When TiAl3 (space group #139) is calculated with r²SCAN, the formation energy is -0.44 eV/atom. In the lab, TiAl3 (γ, I4/mmm) shows a formation enthalpy of -142.3 kJ/mol.

When ThTcAl (space group Imm2) is calculated with r2SCAN+rVV10, the formation energy is -0.38 eV/atom.

We ran r²SCAN on La3Th (space group #123) and found that its formation energy is 0.02 eV/atom.

We ran r2SCAN+rVV10 on Tl2PbHfS4 (space group #15) and found that its formation energy is -1.06 eV/atom.

We ran GGA-PBEsol on Ba2BiPtO6 (space group Fm-3m) and found that its formation energy is -1.71 eV/atom.

When KAcNb2O7 (space group Cmc21) is calculated with r²SCAN, the formation energy is -3.10 eV/atom.

We ran r²SCAN on Li2Mg2In (space group #160) (nonmagnetic calculation) and found that its formation energy is -0.20 eV/atom.

We ran r2SCAN+rVV10 on Hf2SeS3 (space group #166) and found that its formation energy is -1.73 eV/atom.

When CaZn2P2 (space group #164) is calculated with HSE06+D3, the formation energy is -0.84 eV/atom.

When Li4CeSn2 (space group #166) is calculated with LDA, the formation energy is -0.47 eV/atom.

When Li2MnWO6 (space group R-3) is calculated with r²SCAN, the formation energy is -2.24 eV/atom.

We ran r2SCAN+rVV10 on LiBF4 (space group #88) and found that its formation energy is -3.16 eV/atom. Experiment gives LiBF4 (P3121) a formation enthalpy of -1838.4 kJ/mol, or -3.1756 eV/atom (298 K).

When NaSc(SO4)2 (space group #12) is calculated with r2SCAN+rVV10, the formation energy is -2.21 eV/atom.

When YZn3 (space group #62) is calculated with r²SCAN, the formation energy is -0.41 eV/atom. When it is measured, the formation enthalpy is -160 kJ/mol (give or take 0.02, extrapolated from higher temperatures, at 298 K, from the vapour pressure of zinc).

When Rb3Au7 (space group #65) is calculated with r²SCAN, the formation energy is -0.31 eV/atom.

When BaZnTe2O7 (space group #40) is calculated with r²SCAN, the formation energy is -1.70 eV/atom.